Computed values

AgCaGe (P-62m, no. 189) / LAK (remark: doubtful) / density of states within about 0.2 eV of the Fermi level: 0.536 states/eV per atom
Br2Cu (C2/m, no. 12), (001) in-plane biaxial strain of +1.6% / PBE+D3(BJ) / volume: 24.9 Å³/atom [measured: unstrained Br2Cu (C2/m): volume 25.58 Å³/atom (293 K, diffraction)]
kappa-AlCFe3 (Pm-3m, no. 221), +0.75% uniaxial strain parallel to [001] / DFT (PBE) / magnetic moment: 0.57 μB/atom
SSeZn2 (P3m1, no. 156), (0001) in-plane biaxial strain of -1% / mBJ / calculated band gap: 2.97 eV
CuMgSe2 (R3m, no. 160) / DFT (PBEsol) / formation energy: -0.57 eV/atom
K2BiNbO6 (Fm-3m), at 2 GPa / DFT (PBE) / density: 5.725 g/cm³ / mean distance to the nearest neighbour: 2.183 Å / mean distance from the K site to its 3 nearest neighbours: 2.901 Å
rock-salt CZr (Fm-3m, no. 225), (110) in-plane biaxial strain of +1.6% / rSCAN / density of states within about 0.2 eV of the Fermi level: 0.136 states/eV per atom
Ba3HfTi2O9 (Amm2) / PBE+U (remark: doubtful) / hole mass (harmonic mean over directions): 1.394 m_e
Zr4RuPt3Si4 (Pm), +2% uniaxial strain along [010] / SevenNet-0 (machine-learned potential) / volume: 16.6 Å³/atom
Al2Ga2N3P (Cm, no. 8), +1.2% uniaxial strain parallel to [010] / DFT (PBE) / volume: 13.5 Å³/atom
Li2PdH4 (I4/mmm), -1.5% biaxial strain in the (001) plane / DFT (PBEsol) / calculated band gap: 1.09 eV
NbMoN2Cl2 (P-6m2) / optB88-vdW / calculated band gap: 0.00 eV
BiKO2 (R-3m, no. 166) / DFT (PBEsol) / lowest optical phonon at the zone centre (negative if imaginary): -52.11 cm⁻¹
CsCl-type AuLi (Pm-3m, no. 221) / DFT (PBE) (remark: doubtful) / mean Fermi velocity: 8.854 10⁵ m/s
CNbPTi (R3m, no. 160) / r2SCAN meta-GGA / density of states within about 0.2 eV of the Fermi level: 0.354 states/eV per atom / mean Fermi velocity: 3.538 10⁵ m/s
AlAs5In4 (R3m, no. 160) / DFT (PBEsol) / volume: 27.1 Å³/atom
AlCoCu (F-43m, no. 216) / PET-OMat-S (machine-learned potential) / volume: 14.1 Å³/atom
SiO2 (P6222), -1.2% biaxial strain in the (0001) plane / r2SCAN meta-GGA (remark: doubtful) / hole mass (harmonic mean over directions): 2.276 m_e
Mg2SeTe (R3m) / DFT (PBEsol) / shear modulus (Hill average): 13.14 GPa / Young's modulus (Hill average): 35.59 GPa / elastic constant C11: 62.33 GPa / elastic constant C12: 31.36 GPa / elastic constant C13: 27.99 GPa
CaC2-type BaO2, +3.6% shear, axes [001] and [100] / DFT (PBE) / electron effective mass: 0.59 m_e
CsInNb2O7 (P4/mmm) / DFT (PBEsol) / density: 5.461 g/cm³ / mean distance to the nearest neighbour: 2.091 Å / lattice constant a: 3.842 Å / lattice constant c: 11.24 Å / mean distance from the In site to its 12 nearest neighbours: 2.640 Å
Mo3NiTi2 (Cm, no. 8), P = 1.5 GPa / DFT (PBE) / volume: 15.2 Å³/atom
Hf3NbN4 (Pm-3m) / PET-OMat-S (machine-learned potential) / formation energy: -1.59 eV/atom
Ge2Si3 (Imm2, no. 44) / DFT (PBEsol) / volume: 21.0 Å³/atom
NbS4Sb (P-6m2, no. 187) / rVV10 / formation energy: -0.54 eV/atom
YScO3 (P2/m), -1% biaxial strain in the (001) plane / DFT (PBE) / calculated smallest direct gap: 3.975 eV
NW (P63/mmc, no. 194), (0001) in-plane biaxial strain of +3% / DFT (PBE) / volume: 10.7 Å³/atom [measured: unstrained NW (P-6m2): volume 10.23 Å³/atom (diffraction)]
CPH6F, two-dimensional crystal / HSEsol / calculated smallest direct gap: 5.882 eV
S3TeZn4 (P3m1, no. 156) / DFT (PBEsol) / formation energy: -0.65 eV/atom
B6C6LaY (R3m, no. 160), (0001) in-plane biaxial strain of +2% / revPBE / density of states within about 0.4 eV of the Fermi level: 0.191 states/eV per atom
AlCu2InO4 (P-3m1, no. 164) / vdW-DF-C09 / electron effective mass: 0.48 m_e
Be2ZnF6 (C222), +2.4% biaxial strain in the (001) plane, other dimensions held / r2SCAN meta-GGA (remark: doubtful) / hole mass (harmonic mean over directions): 4.271 m_e